Computed values

We ran PBE+D3(BJ) on Bi2O2Se (bismuth oxyselenide) (I4/mmm) and found that its atomic volume is 18.4 Å³/atom. Experiment gives it a volume of 18.49 Å³/atom (diffraction). When WTi3Si4 (Pmm2) (at p = 6 GPa) is calculated with PET-OMat-S (machine-learned potential), the atomic volume is 14.3 Å³/atom. When Ru2PS2Br (P21) (biaxial ε_∥ = +0.75%, (001) plane) is calculated with DFT (LDA), the atomic volume is 15.7 Å³/atom. When Ru5Rh (Pmm2) (biaxial ε_∥ = -1%, (001) plane) is calculated with DFT (PBE), the atomic volume is 13.6 Å³/atom. We ran DFT (PBEsol) on CoPdSi2 (P21) (uniaxial strain ∥ [010]: -3%) and found that its atomic volume is 12.1 Å³/atom. We ran DFT (PBEsol) on NbTiCN (R3m) and found that its atomic volume is 10.2 Å³/atom. When CoNi2Cu2 (R3m) (+1.5% biaxial strain in the (0001) plane) is calculated with MACE-MPA-0 (machine-learned potential), the atomic volume is 11.5 Å³/atom. We ran MACE-MPA-0 (machine-learned potential) on Na2SrV4O12 (P4/nbm) (uniaxial strain ∥ [110]: -3%) and found that its atomic volume is 15.5 Å³/atom. Experimentally, unstrained Na2SrV4O12 (P4/nbm) has a volume of 14.77 Å³/atom (diffraction). We ran PET-OMat-S (machine-learned potential) on SiC (carborundum) (Cm) and found that its atomic volume is 10.7 Å³/atom. As measured, SiC (R3m) has a volume of 10.36 Å³/atom (diffraction). When SiGe (P63/mmc) is calculated with GFN1-xTB (tight binding), the atomic volume is 18.6 Å³/atom. When ordered Si0.5Ge0.25Sn0.25 (P-4m2) (biaxial ε_∥ = -2%, (001) plane) is calculated with PET-MAD-S 1.6 (machine-learned potential), the atomic volume is 23.8 Å³/atom. When LaZn (Pm-3m) is calculated with PBE+rVV10L, the atomic volume is 26.1 Å³/atom. In the lab, LaZn (Pm-3m) shows a volume of 26.37 Å³/atom (diffraction). When Hf3Zr2C4N (Cm) (biaxial ε_∥ = -2%, (100) plane) is calculated with DFT (PBEsol), the atomic volume is 11.9 Å³/atom. When Al5C3N (P63mc) is calculated with DFT (PBEsol), the atomic volume is 11.3 Å³/atom. Experimentally, it has a volume of 11.22 Å³/atom (diffraction). We ran DFT (LDA) on CoFe (P-6m2) (remark: doubtful) and found that its atomic volume is 9.6 Å³/atom. As measured, CoFe (Pm-3m) has a volume of 11.66 Å³/atom (diffraction). When hexagonal close-packed elemental ruthenium (at p = 4 GPa) is calculated with vdW-DF-cx, the atomic volume is 13.2 Å³/atom. In the lab, Ru (P63/mmc) at ambient pressure shows a volume of 13.57 Å³/atom (diffraction). When Mg10GeBi (C2) (at p = 1.5 GPa) is calculated with DFT (PBE), the atomic volume is 22.1 Å³/atom. We ran DFT (r2SCAN) on YPt2 (Fd-3m) and found that its atomic volume is 18.7 Å³/atom. When it is measured, the volume is 18.22 Å³/atom (diffraction). We ran DFT (PBE) on ZrTa2Nb3N6 (C2/m) (at p = 12 GPa) and found that its atomic volume is 10.6 Å³/atom. We ran MACE-MPA-0 (machine-learned potential) on WCoCuAl (P4mm) (uniaxial strain ∥ [100]: +2%) and found that its atomic volume is 13.1 Å³/atom. When TaTi2PdSi4 (Pmmm) (at p = 10 GPa) is calculated with PET-OMAD-S (machine-learned potential), the atomic volume is 13.6 Å³/atom. We ran DFT (PBE) on zinc-blende vanadium(III) nitride (remark: not the ground state) and found that its atomic volume is 11.0 Å³/atom. In experiments on VN (Fm-3m), the volume is 8.79 Å³/atom (diffraction). When Nd2Fe15Co2 (R-3m) is calculated with DFT (PBE), the atomic volume is 13.8 Å³/atom. We ran CHGNet 0.3.0 (machine-learned potential) on CaNi4O8 (R-3m) and found that its atomic volume is 12.2 Å³/atom.